Simulation summary

Task: estimate the GGA-PBEsol result for a GeSc2SeTe3(100) slab (Imm2, no. 44) (11.4 Å film).
Answer: mean nearest-neighbour distance 2.676 Å, film thickness t from the outermost nuclear positions 9.329 Å and minimum distance between any two atoms 2.531 Å

Task: estimate the GGA-PBEsol result for FeNiTlTeS (C2221, no. 20) (remark: not the ground state).
Answer: volume per atom 20.3 Å3/atom

Task: estimate the GGA-PBE result for a slab cut parallel to the (001) plane of rubidium tetrahydridoborate (about 10 Å thick (on the ordered crystal's own axes)).
Answer: EA 0.95 eV

Q: What does r2SCAN meta-GGA give for a neutral vacant Mg site (site 2 of 4) in Mg4SeTe3 (P3m1, no. 156) (under -1% of biaxial strain in the (0001) plane (on the ordered crystal's own axes), 32-atom cell, from the pure elements) (remark: doubtful: it includes the strain energy of another functional's geometry)?
A: The defect formation energy is 4.13 eV.

Task: estimate the GGA-PBE result for Y3ScIn4O12 (R3, no. 146).
Answer: calculated band gap 2.58 eV

Q: What does PBE+D3(BJ) give for a sheet of WSTe (R3m) (2 layers) (remark: doubtful: the gap is so narrow that the bands may be crossed or inverted)?
A: The calculated band gap is 0.07 eV.

Q: What does PW91 give for inverse perovskite Ba3PbO (remark: doubtful: it includes the strain energy of another functional's geometry)?
A: The E_f is -1.40 eV atom⁻¹.

Task: estimate the DFT-LDA result for MoPtS3Se (Pm) (remark: doubtful: it includes the strain energy of another functional's geometry).
Answer: E_f -0.46 eV atom⁻¹

Task: estimate the GGA-PBE result for a neutral vacant Al site (site 2 of 2) in GaAl2N3 (P3m1, no. 156) (under +2% of biaxial strain in the (0001) plane ({111} on the underlying cubic axes), 24-atom cell).
Answer: average nearest-neighbor outward relaxation at the defect site 0.254 Å and maximum host-atom displacement 0.259 Å

Task: estimate the r2SCAN meta-GGA result for Sc4AlCu3 (Im-3m, no. 229).
Answer: E_f -0.32 eV atom⁻¹

Q: What does GGA-PBEsol give for a neutral Mn vacancy in MnFePtNi (P4mm) (32-atom cell, from the pure elements)?
A: The defect formation energy is 1.35 eV.

Task: estimate the DFT-LDA result for a free-standing 2D crystal of zirconium silicon telluride (P4/nmm, no. 129) (1 layer).
Answer: energy of cleavage 0.43 J m⁻²

Q: What does MACE-MPA-0+D3(BJ) (machine-learned potential) give for a Mg2Zn3O5(100) slab (C2/m, no. 12) (10.2 Å film)?
A: The γ_surf is 1.38 J m⁻².

Q: What does GGA-PBEsol give for a GaAlN2(11-20) slab (P3m1, no. 156) (4.7 Å film)?
A: The IP is 5.52 eV.

Q: What does PBE+D3(BJ) give for a neutral Se antisite on the Te site in HfSeTe (P3m1, no. 156) (27-atom cell)?
A: The near-Fermi-level density of states (DOS, window half-width ≈ 0.4 eV) is 0.202 states/eV per atom.

Task: estimate the r2SCAN meta-GGA result for a WTiO4(100) slab (I-4m2, no. 119) (3.9 Å film) (remark: doubtful: it includes the strain energy of another functional's geometry).
Answer: γ_surf 0.95 J m⁻²

Task: estimate the r2SCAN meta-GGA result for a Cl-on-Se substitution in TiSSe (P3m1, no. 156) (1 in 9) (remark: doubtful).
Answer: near-Fermi-level density of states (DOS, window half-width ≈ 0.4 eV) 0.261 states/eV per atom

Task: estimate the GGA-PBE result for the (11-20) surface of MoP (P-6m2) (4.9 Å film).
Answer: vacuum work function 4.71 eV

Q: What does GGA-PBE give for a WNbO4(010) slab (Cmmm, no. 65) (7.0 Å film)?
A: The vacuum work function is 5.24 eV.

Q: What does r2SCAN meta-GGA give for the (001) surface of rock-salt PbSe (Fm-3m) (18.5 Å film)?
A: The EA is 3.54 eV.
When PbSe (Fm-3m) is measured, the electron affinity is 4.2 eV.

Task: estimate the AM05 result for the (100) surface of PtCu5 (C2/m) (5.2 Å film).
Answer: vacuum work function 4.36 eV

Q: What does PET-OMat-S (machine-learned potential) give for Ni4CuAuIn6 (Immm)?
A: The bulk modulus B_0 is 95 GPa.

Task: estimate the PBE+D3(BJ) result for Hf2ZrS6 (C2/m, no. 12) (remark: without LO-TO splitting).
Answer: top zone-centre optical mode 335 cm⁻¹

Task: estimate the HSE06@PBE result for a free-standing 2D crystal of Zr3Se2S4 (P-1, no. 2) (1 layer).
Answer: IP 6.64 eV

Task: estimate the r2SCAN meta-GGA result for a KNaSe(100) slab (Pnma, no. 62) (8.1 Å film).
Answer: EA 1.43 eV

Task: estimate the SCAN result for yttrium sesquioxide (R-3c, no. 167) (remark: doubtful: it includes the strain energy of another functional's geometry).
Answer: E_f -3.93 eV atom⁻¹
Measurements on Y2O3 (C-type, Ia-3) find a formation enthalpy of -1905 kJ/mol, or -3.949 eV/atom.

Task: estimate the GGA-PBE result for a neutral Si antisite on the Ge site (next to 4 Ge) in Ge2Si3 (R3m, no. 160) (40-atom cell, Si-rich).
Answer: defect formation energy 0.07 eV

Task: estimate the HSE06 hybrid DFT result for a GaAlNP(11-20) slab (P3m1, no. 156) (5.2 Å film).
Answer: IP 5.86 eV

Task: estimate the GGA-PBE result for Ni3Sn4 (C2/m, no. 12) (remark: doubtful: it includes the strain energy of another functional's geometry).
Answer: E_f -0.11 eV atom⁻¹
Experimentally, it has a formation enthalpy of -168 kJ/mol.

Task: estimate the LDA (VWN) result for Y3FeCu (P63/m, no. 176).
Answer: calculated band gap 0.00 eV

Task: estimate the GGA-PBE result for a WMo2(010) slab (Fmmm, no. 69) (4.5 Å film).
Answer: mean nearest-neighbour distance 2.579 Å, film thickness t from the outermost nuclear positions 2.051 Å and minimum distance between any two atoms 2.573 Å

Task: estimate the GGA-PBE result for TaSn2GeO8 (I-42m, no. 121) (remark: doubtful: the cell and its end members may not have kept one structure).
Answer: ΔH_mix relative to Sn3GeO8 (I-42m) and Ta3GeO8 (I-42m) -29.76 meV/atom